Compound  Symmetry  System  Functional  Remark  Result  observed
YRhNiB2C  I-4m2  (100) surface, 3.6 Å film  MACE-MPA-0 (machine-learned potential)  -  surface energy σ 1.82 J/m²  -
CrCoP  Pnma  -  AM05  -  electronic DOS in a window of about ±0.4 eV centered on the Fermi energy 1.054 states/eV per atom; spin polarisation of the electronic states near the Fermi level 20.73 %; highest spin moment of any atom 1.165 μB  -
Te4O6ClF3  P1  -  SevenNet-0+D3(BJ) (machine-learned potential)  -  G_Hill 18.79 GPa; modulus of elasticity (Hill average) 42.95 GPa; maximum zone-centre phonon frequency ω_max of the modelled cell 655.5 cm-1; ν_VRH 0.143  -
LiH2OCl  Pmma  S on the Cl site, substituted fraction x = 1/8  r2SCAN+rVV10  -  total spin moment ms of the cell 1 μB; highest spin moment of any atom 0.535 μB  -
Al3PAs2  P63mc  -  MACE-MPA-0 (machine-learned potential)  -  cell volume per atom 22.5 Å3/atom  -
ZrCu4Al8  Immm  neutral Al vacancy (14-fold site), 26-atom cell  GGA-PBEsol  -  electronic DOS in a window of about ±0.4 eV centered on the Fermi energy 0.301 states/eV per atom  -
Sc2In3GaN6  C2/m  neutral N vacancy (next to 4 In and 2 Sc), supercell size: 36 atoms, reference: pure elements  r²SCAN  -  formation energy 2.45 eV  -
V7Zn  R-3m  neutral V vacancy (next to 7 V and 1 Zn), 32-atom cell, Zn-rich  r2SCAN+D3(BJ)-ATM  -  formation energy 2.53 eV  -
In5GaAsPSb4  Cm  -  r²SCAN  -  cell volume per atom 31.3 Å3/atom  -
Hg2ZnSe3  P3m1  -  r²SCAN  -  calculated HOMO-LUMO gap 0.000 eV  -
CoV  Pm-3m  (110) surface, 8.1 Å film  r²SCAN  doubtful  surface energy σ 2.80 J/m²  -
MgCd2SSe2  Imm2  -  HLE17  doubtful  mh* (harmonic average over directions) 0.536 mₑ  -
Ti3AlC  R-3m  In on the Al site, substituted fraction x = 1/7  PET-MAD-S 1.6 (machine-learned potential)  -  substitution energy E_sub -0.08 eV  -
Tl2ReBr6  C2/m  Te on the Br site (site 1 of 2), substituted fraction x = 1/24  rVV10  not the ground state; doubtful: the cell isn't fully relaxed  total spin moment ms of the cell 10.71 μB; highest spin moment of any atom 2.016 μB  -
vysotskite (palladium sulfide)  P42/m  Cr on the Pd site (site 2 of 3), substituted fraction x = 1/16  r²SCAN  -  total spin moment ms of the cell 4 μB; highest spin moment of any atom 3.451 μB  -
LaYMo2N6  Pm  -  GGA-PBEsol  -  E_form -1.00 eV atom⁻¹  -
Pd2NiAu  P4/mmm  -  AM05  doubtful: the average over energy may be far from the value at the Fermi level itself, and can even change the other way  spin polarisation of the electronic states near the Fermi level -50.70 %  -
Fe2Co2Pd4AsP3  Fmm2  -  GGA-PBEsol  -  electronic DOS in a window of about ±0.4 eV centered on the Fermi energy 0.682 states/eV per atom; G_Hill 62.12 GPa; modulus of elasticity (Hill average) 169.1 GPa; maximum zone-centre phonon frequency ω_max of the modelled cell 446.4 cm-1; energy of mixing ΔE_mix (reference states: FeCoPd2P2 and FeCoPd2As2, both in space group P-4m2) 6.060 meV/atom; ν_VRH 0.361  -
NaLiTe (010)  Pnma  slab thickness = 9.1 Å  HSE  -  ionization potential 5.06 eV  -
Pb6SnSe4Te3  Cm  -  r2SCAN+rVV10  -  calculated width of the largest electronic gap close to EF 0.572 eV; calculated HOMO-LUMO gap 0.572 eV  -
Cs2NaAsBr6  Fm-3m  neutral Br vacancy, 30-atom cell, from the pure elements  PET-OMat-S (machine-learned potential)  -  formation energy 2.05 eV  -
Ag2AuGaF6  C2/m  (010) surface, 17.1 Å film  GGA-PBEsol  -  ionization potential 6.44 eV  -
TiCo2NiSi2  P21/m  neutral C interstitial, 24-atom cell, from the pure elements  r²SCAN  -  formation energy 0.86 eV  -
Mg2Zn2SeTe3  P1  Cu on the Mg site (next to 1 Se and 3 Te), substituted fraction x = 1/12  HSE  doubtful: the run may have ended in a false, metastable or unconverged electronic or spin state  calculated width of the largest electronic gap close to EF 1.427 eV  -
FeCo14Ge  P4/mmm  -  MS0  doubtful: the cells may be in different spin or electronic states, so their differences needn't come from the stated change  electronic DOS in a window of about ±0.4 eV centered on the Fermi energy 0.598 states/eV per atom; spin polarisation of the electronic states near the Fermi level -40.20 %; highest spin moment of any atom 3.014 μB  -
YAlO2S  P4mm  neutral O vacancy, supercell size: 40 atoms, reference: pure elements  HSE  -  formation energy 6.29 eV  -
cesium nickel bromide  P63/mmc  -  r²SCAN  -  lattice parameter a 7.574 Å; unit-cell edge length c 6.269 Å  a = 7.431, c = 6.202 Å (100 K, diffraction)
Fe5O8  C2/m  -  HSE12s  -  net spin moment 1.38 μ_B/atom  -
ZrAg4  -  (001) film, roughly 14 Å in thickness, a {110} face of the cubic parent, outermost silver substituted with cadmium  r²SCAN  -  work function φ 4.03 eV  -
Fe5Pt2PdNi2  P4mm  -  r²SCAN  -  lattice parameter a 2.670 Å; unit-cell edge length c 18.02 Å  -
ferroelectric LiTaO3  R3c  Na substituting for Li, 1 in 8  RS-DDH  -  calculated width of the largest electronic gap close to EF 5.708 eV; calculated HOMO-LUMO gap 5.708 eV  undoped LiTaO3 (R3c): band gap = 4.7 eV
HfZr2TiSi8  Amm2  neutral antisite Hf on the Zr sublattice, supercell size: 36 atoms, reference: pure elements  HSE  doubtful: it includes the strain energy of another functional's geometry  formation energy 0.36 eV  -